First-principles data

| Crystal | Space group | Case | Functional | Remark | Result | observed |
|---|---|---|---|---|---|---|
| cubic nickel(II) oxide | - | +1.5% (001) biaxial strain | rev-vdW-DF2 | not the ground state | density of states within about 0.2 eV of the Fermi level 0.826 states/eV per atom; mean Fermi velocity 3.329 10⁵ m/s; spin polarisation near the Fermi level -14.34 %; largest spin moment on one atom 1.155 μB; energy relative to the unstrained cell 2.368 meV/atom; mean in-plane stress, positive in tension 3.048 GPa | unstrained NiO (rock salt, Fm-3m): ordered moment 2 μB (for Ni) |
| RuSi₂ | Fm3̄m | - | optB88-vdW | - | density of states within about 0.2 eV of the Fermi level 0.793 states/eV per atom; mean Fermi velocity 5.152 10⁵ m/s | - |
| α-tin | - | - | DFT (LDA) | without LO-TO splitting | highest zone-center phonon frequency 181 cm⁻¹ | Sn (alpha-Sn, diamond structure, Fd-3m): highest zone-centre phonon 197 cm⁻¹ (film, Raman spectroscopy) |
| WNbC | P3m1 | fixed TaNbC cell | DFT (r2SCAN) | - | density of states within about 0.2 eV of the Fermi level 0.386 states/eV per atom; mean Fermi velocity 6.261 10⁵ m/s | - |
| ordered In₀.₅Al₀.₅P | R3m | +2.4% strain along [112̄0], no Poisson relaxation | DFT (r2SCAN) | - | mean electron effective mass 0.38 electron masses | - |
| ordered GaSe₀.₅S₀.₅ | R3m | external pressure of 3 GPa | PBE+D3(BJ) | - | volume 21.4 Å³ per atom | - |
| TiCo | P6̄m2 | - | MACE-MPA-0 (machine-learned potential) | - | formation energy -0.06 eV per atom | TiCo (Pm-3m): formation enthalpy -82.6 kJ/mol (298 K, direct synthesis calorimetry) |
| T1-phase sodium niobate | - | -3% (001) biaxial strain | HSE06@PBE | - | calculated band gap 3.65 eV | unstrained NaNbO3 (Pbcm): band gap 3.26 eV |
| Ti₃MoS₈ | P6̄m2 | - | PBE+D3(BJ) | - | density 3.820 g/cm³; mean distance to the nearest neighbour 2.415 Å; lattice constant a 3.259 Å; lattice constant c 23.44 Å; mean distance from the Ti site to its 6 nearest neighbours 2.414 Å | - |
| SiSn | P-3m1 | - | DFT (PBE) | - | elastic constant C33 109.0 GPa; elastic constant C44 22.56 GPa; Poisson's ratio (Hill average) 0.321; Vickers hardness (empirical estimate) 3.048 GPa; longitudinal speed of sound in a polycrystal 4.156 km/s; transverse speed of sound in a polycrystal 2.136 km/s | - |
| ordered Zr₀.₇₅Ti₀.₂₅O₂ | Amm2 | - | SCAN | doubtful: it includes the strain energy of another functional's geometry | formation energy -3.66 eV per atom | - |
| BeCdNCl | P3m1 | - | DFT (PBEsol) | - | formation energy -0.32 eV per atom | - |